DFT results

At the revPBE level, beta-SrCN2 shows an E_f of -0.8 eV per atom. When SrCN2 (phase not stated) is measured, the formation enthalpy is -72.5 kcal/mol (298 K).
At the r2SCAN0 level, AlB2-type YB2 (P6/mmm) shows an E_f of -0.6 eV per atom.
According to vdW-DF-cx, CoF2 (P4_2/mnm) has an E_f of -1.7 eV per atom. In the lab, it shows a formation enthalpy of -692 kJ/mol (single crystal, 298 K).
According to PBE, Ba3P3O10Cl (Pca2_1) has an E_f of -2.7 eV per atom.
According to PBEsol, delta-YH2 (Fm-3m) has an E_f of -0.8 eV per atom. As measured, YH2 (Fm-3m) has a formation enthalpy of -219.6 kJ/mol, or -0.7587 eV/atom (quoted from Khatamian and Manchester's Y-H assessment).
At the PBE0 level, D022 Pd3Ta shows an E_f of -0.6 eV per atom. Experimentally, it has a formation enthalpy of -144.4 kJ/mol (direct synthesis calorimetry at 1473 K).
According to PBEsol, distorted-rutile NbO2 (I4_1/a) has an E_f of -2.6 eV per atom. Measurements on NbO2 (I41/a) find a formation enthalpy of -796 kJ/mol, or -2.75 eV/atom (298 K, thermochemical tables).
According to vdW-DF2, scheelite HfGeO4 has an E_f of -2.8 eV per atom.
At the HSEsol level, Lu5In3 (P63/mcm) shows an E_f of -0.5 eV per atom.
According to r2SCAN+rVV10, calcite CaCO3 has an E_f of -2.5 eV per atom. Experiment gives CaCO3 (R-3c) a formation enthalpy of -1207 kJ/mol (marble (calcite), 298 K).
According to LDA, cubic ZrC has an E_f of -0.9 eV per atom. Measurements on it find a formation enthalpy of -47.7 kcal/mol (298 K).
According to RPBE, schreibersite (Fe3P) has an E_f of -0.3 eV per atom. Experimentally, it has a formation enthalpy of -39 kcal/mol, or -0.423 eV/atom (298 K).
According to PBE, alpha-Ta2C (P-3m1) has an E_f of -0.6 eV per atom. Experimentally, it has a formation enthalpy of -210 kJ/mol (298.15 K).
At the RPBE level, Na2CdGe2S6 (Cc) (remark: it relaxed far from the starting structure) shows an E_f of -0.7 eV per atom.
According to LAK, Ni3Sn-type LaAl3 (P63/mmc) has an E_f of -0.5 eV per atom. Experimentally, it has a formation enthalpy of -176 kJ/mol (powder, direct calorimetry).
According to HSEsol, rock-salt UN has an E_f of -1.7 eV per atom. Measurements on it find a formation enthalpy of -72.4 kcal/mol (298 K, average of fluorine and oxygen calorimetry values, combustion calorimetry).